Calculated properties

Formula  Space group  Case  Functional  Remark  Result  measured
Rh3Pd  P4/mmm  Ir substituting for Rh (next to 12 Rh), 1 in 24  r²SCAN  -  a 2.704 angstrom; unit cell dimension c 7.677 angstrom; avg. dopant–NN distance (12 neighbors) 2.672 angstrom; volume change per atom 0.105 %  -
MnO₆Pt₃  Cmmm  neutral platinum vacancy (6-fold site), 30 atoms per supercell  r²SCAN  not the ground state  average outward displacement of the defect's nearest neighbors 0.271 angstrom; largest displacement magnitude among host-lattice atoms 0.467 angstrom  -
(1 0 0)-oriented Cd₂SeTe surface  P4/nmm  d_slab = 6.3 Å  PBEsol  -  density of states within about 0.2 eV of the Fermi energy 0.374 states/eV per atom  -
Li2PdI6  P-31m  sheet, 1 layer  mBEEF  -  CBM depth below vacuum 5.4 eV  -
PtCu2Al  C2/m  (010) surface, 8.3 Å film  SG4  -  electron work function 4.3 eV  -
RaS₂Sr  R-3m  phosphorus incorporated on the sulfur sublattice, site fraction 1/14  MVS  -  total spin moment m_s of the cell 0.994 Bohr magnetons; largest on-site spin moment 0.330 Bohr magnetons  -
PtCuAl  -  (110) film, about 8 Å thick, with Ag for the outermost Cu  LDA  -  calculated energy gap 0.0 eV  -
chalcopyrite AgAlS2  I-42d  -  HSE06  -  calculated maximum gap around the Fermi energy 3.140 eV; calculated energy gap between occupied and unoccupied states 3.140 eV  band gap 3.13 eV (single crystal, room-temperature gap)
Al₂GaIn₃P₃Sb₃  Pmm2  -  LDA  doubtful: it includes the strain energy of another functional's geometry  ΔE_f -0.2 eV per atom  -
rock salt OSr  Fm-3m  hafnium incorporated on the strontium sublattice, site fraction 1/16  HSE06  doubtful: the moment doesn't fit the electron count, so bands are partly filled on this k-mesh  calculated maximum gap around the Fermi energy 4.368 eV; calculated energy gap between occupied and unoccupied states 0.000 eV; total spin moment m_s of the cell 1 Bohr magnetons; largest on-site spin moment 0.053 Bohr magnetons  undoped OSr (Fm-3m): band gap 5.77 eV
Zr3NbSe8  R-3m  -  r2SCAN+D3(BJ)  -  a 7.412 angstrom; unit cell dimension c 18.99 angstrom; ρ_calc 5.503 g/cc; mean distance to the closest neighbouring atom 2.643 angstrom; average interlayer spacing 6.331 angstrom  -
(1 0 0)-oriented CdK₂S₄Sn surface  I-4  d_slab = 18.1 Å  LDA  -  ionisation energy 5.9 eV  -
Co₂Fe  R3m  -  PBEsol  -  density of states within about 0.4 eV of the Fermi energy 1.121 states/eV per atom; spin polarization near E_F -44.29 %; largest on-site spin moment 2.745 Bohr magnetons  -
Zr3SiN  Cmcm  -  PBEsol  -  lowest zone-center optical phonon frequency (negative if imaginary) 128.2 cm-1  -
Ag₂BaSn₁₂Sr  I4/mmm  -  PBEsol  -  ΔE_f -0.2 eV per atom  -
Sn5S6  C2/m  -  HSE06  -  ΔE_f -0.4 eV per atom  -
Ba₄Zn₃  R-3m  neutral zinc vacancy (8-fold site), 28-atom cell, Zn-rich growth conditions  MACE-MPA-0 (machine-learned potential)  -  E_form 0.6 eV  -
(10-11)-oriented Mo₂Nb₃W₂ surface  R-3m  d_slab = 7.7 Å  r²SCAN  -  density of states within about 0.2 eV of the Fermi energy 0.841 states/eV per atom  -
(0 1 0)-oriented BiClO₂Sr surface  P2₁/m  d_slab = 8.4 Å  r²SCAN  -  CBM depth below vacuum 2.0 eV  -
BaFMnP  P4/nmm  neutral interstitial hydrogen, relative to the pure elements, supercell of 32 atoms  PBEsol  -  E_form 0.1 eV  -
blossite (Cu₂O₇V₂)  -  (0 1 0) face, d_slab = 5.1 Å  r2SCAN+D3(BJ)  not the ground state  ionisation energy 7.3 eV  -
PtS₂  R-3m  -  GW (G0W0 from r2SCAN)  -  calculated energy gap 1.7 eV  PtS2 (P-3m1): band gap 0.95 eV (layer-type structure)
Pb₃SSe₃Sn  Amm2  neutral antisite tin on the sulfur sublattice, 32 atoms per supercell  r²SCAN  -  average outward displacement of the defect's nearest neighbors 0.047 angstrom; largest displacement magnitude among host-lattice atoms 0.431 angstrom  -
MgSc2SnN4  Pmm2  neutral Sn vacancy, 32-atom cell, from the pure elements  LDA  doubtful: it includes the strain energy of another functional's geometry  E_form 6.9 eV  -